## SnSi4Ge5 [Cm]
DFT (PBEsol) results
density of states within about 0.4 eV of the Fermi energy: 0.074 states/eV per atom

## HgZnSeSO₈ [Pm], neutral vacant O site (Va_{O}) (site 6 of 6), 24-atom host supercell, chemical potentials taken from the elemental phases
DFT (PBEsol) results
ΔEf: 0.99 eV

## Sc₂AlIn₃N₆ [C2/m]
SevenNet-l3i5 (machine-learned potential) results
cell volume per atom: 11.8 Å³ per atom

## hafnium oxide (HfO₂) [P4₂/nmc], (100)-oriented surface, 3.6 Å thin film
DFT (LDA) results
ionization potential (IP): 6.50 eV

## Ti₂CN [Pmmn], (001)-oriented surface, 12.0 Å thin film
DFT (r2SCAN) results
work function: 3.88 eV

## AlGaPAs [Pmc21], (010) surface, 6.8 Å film
DFT (PBEsol) results
surface energy: 0.60 J m⁻²

## AlBN2 [R3m], (11-20) surface, 14.2 Å film
DFT (PBEsol) results
remark: doubtful: the cells may differ in a second way, such as a distortion that only some of them made, so their differences needn't come from the stated change
ionization potential (IP): 4.83 eV

## Cu₂ZrP₂ [P-3m1], (0001)-oriented surface, 6.1 Å thin film
vdW-DF-C09 results
density of states within about 0.2 eV of the Fermi energy: 0.174 states/eV per atom

## Mg2SnSiO6 [Cc]
SevenNet-l3i5 (machine-learned potential) results
Hill shear modulus: 46.12 GPa
Young's modulus E in the Hill approximation: 113.5 GPa
max. Γ phonon freq. (computed cell): 888.1 1/cm
νH: 0.230
vL (polycrystal): 5.619 km/s
aggregate shear-wave velocity VS: 3.327 km/s

## Bi₃SbTe₃Se₃, sheet
SevenNet-l3i5 (machine-learned potential) results
mixing enthalpy ΔH_mix with respect to Bi₃SbTe₆ and Bi₃SbSe₆ in the same 2D structure: 11.02 meV atom⁻¹

## ordered NbS₁.₅Se₀.₅ [P3m1]
PBE+D3(BJ) results
length of lattice vector a: 3.333 Å
lattice constant c: 12.07 Å

## TiNb₃Mo₂C₃ [P3m1]
PBE+D2 results
remark: doubtful: it includes the strain energy of another functional's geometry
ΔEf: -0.46 eV/atom

## hcp Re [P63/mmc], (0001) surface, 11.1 Å film
DFT (PBEsol) results
work function: 5.04 eV
lab value: work function = 5.15 eV ((0001) face)

## PbGeSi₆C₆Sn₂ [Pm], sheet, N = 2 layers
DFT (PBEsol) results
calculated band gap: 0.00 eV

## Cu3Ti-type Cu₃Sn, (100)-oriented surface, 8.5 Å thin film
DFT (PBEsol) results
surface energy: 1.07 J m⁻²

## In₄AlGa₃P₄As₄ [P1]
DFT (PBEsol) results
ΔEf: -0.27 eV/atom

## CoAuIn₄ [R-3m], (11-20)-oriented surface, 6.8 Å thin film
MACE-MPA-0 (machine-learned potential) results
surface energy: 0.73 J m⁻²

## WS2, neutral W-on-S antisite in a sheet, 36-atom cell
DFT (PBEsol) results
remark: doubtful
ionization potential (IP): 4.86 eV

## TaW3CN3 [P4mm]
DFT (LDA) results
density of states within about 0.4 eV of the Fermi energy: 0.397 states/eV per atom

## Zn₂SiGeP₄ [I-4]
revPBE results
calculated band gap: 1.23 eV

## benitoite (BaTiSi₃O₉), neutral interstitial Ba (Baᵢ), 28-atom host supercell
DFT (PBE) results
maximum host-atom displacement: 0.127 Å

## TiMoSi2 [P21/m], (010) surface, 4.0 Å film
SevenNet-0 (machine-learned potential) results
surface energy: 1.56 J m⁻²

## PdNi₂ [P-3m1], (10-10)-oriented surface, 9.1 Å thin film
DFT (r2SCAN) results
remark: doubtful: it includes the strain energy of another functional's geometry
surface energy: 1.89 J m⁻²

## niobium phosphide (NbP) [I4₁md], (110)-oriented surface, 7.0 Å thin film
PET-OMAD-S+D3(BJ) (machine-learned potential) results
surface energy: 3.26 J m⁻²